DFT results

Compound	Symmetry	Case	Method	Remark	Result	experiment
Ni-Pt compound Ni5Pt	Cmmm	(111) facet	r²SCAN	-	work function 4.5 eV	-
rock salt titanium nitride	-	(100) facet	r²SCAN	on (100), next to N and Ti	barrier to splitting adsorbed H2 in r2SCAN 0.90 eV; barrier to splitting gaseous H2 in r2SCAN 0.82 eV; energy of H2's fragments side by side in r2SCAN 0.74 eV; transition-state energy for splitting H2 in r2SCAN 0.82 eV	-
barium ruthenium oxide (Ba2Ru3O10)	C2/m	-	r²SCAN	-	formation energy -1.7 eV/atom	-
ErRuAsO	P4/nmm	-	r²SCAN	4f levels left out	calculated band gap 0.0 eV	-
gallium aluminum antimonide (GaAl4Sb5)	Imm2	(010) facet	HSE06, as a correction to r2SCAN+rVV10	-	ionisation energy by HSE06 5.10 eV; electron affinity by HSE06 at the most stable face 3.50 eV	-
strontium tungsten nitride (Sr3WN4)	Pmn21	-	r²SCAN	-	formation energy -1.1 eV/atom	-
potassium nickel germanide (KNi3Ge2)	P63/mmc	-	r²SCAN	-	volume 18 Å³/atom	-
cadmium zinc sulfide (Cd4ZnS5)	I-4	(312) facet	r²SCAN	-	surface energy 0.5 J/m2	-
Sc-Au-Zn compound Sc2AuZn16	R3m	(01-15) facet	r²SCAN	-	surface energy 1.2 J/m2	-
zinc thioaluminate	I-4	-	r²SCAN	-	bulk modulus 52 GPa	-
double perovskite MnNiO6Sc2	-	-	r2SCAN+U	-	magnetic moment 0.5 μB/atom	-
Ge3Se4	C2/m	-	r2SCAN+rVV10	-	formation energy -0.2 eV/atom	-
magnesium uranium nitride (Mg3UN4)	P2/c	-	r²SCAN	-	volume 12 Å³/atom	-
Gd2BiI2	P-3m1	-	r2SCAN+rVV10	-	formation energy -1.3 eV/atom	-
gallium aluminum phosphide (Ga3AlP4)	I-42m	H_i	the study of a defect (r2SCAN, against HSE06's band edges)	-	defect's formation energy in mid-gap, under the growth that favours it 2.19 eV	-
NbMo4Si3	I4/mcm	(321) surface	r²SCAN	-	surface energy 2.5 J/m2	-
potassium ditelluride	P63/mmc	-	r²SCAN	-	volume 42 Å³/atom	volume 42.70 Å³/atom (diffraction)
orthorhombic gadolinium scandate	-	-	an estimate of Ce³⁺'s light (r2SCAN+U ΔSCF and a learned potential's force constants)	-	estimated Stokes shift of Ce³⁺ 0.47 eV; estimated width of each of Ce³⁺'s two emission bands at 300 K 279 meV	-
lithium titanium cobalt silicide (LiTiCoSi)	F-43m	-	r2SCAN+rVV10	-	density 5.12 g/cm³; energy above competing phases -12 meV/atom; cohesive energy 4.68 eV/atom	-
zirconium boride (Zr2B)	I4/mcm	-	r²SCAN	-	shear modulus 51 GPa; Young's modulus 136 GPa	-
Ca35N12TaTe18	P1	(1-10) facet	r2SCAN+rVV10	may be polar	surface energy 0.9 J/m2	-
tetragonal Ruddlesden-Popper Hf2O7Sr3	I4/mmm	-	r²SCAN	-	volume 15 Å³/atom	-
uranium nickel carbide (U2NiC3)	Pnma	-	r²SCAN	-	formation energy -0.3 eV/atom	-
copper nickel oxide (Cu3NiO6)	Cmmm	(021) facet	r²SCAN	-	adsorption energy of OOH by r2SCAN 4.26 eV	-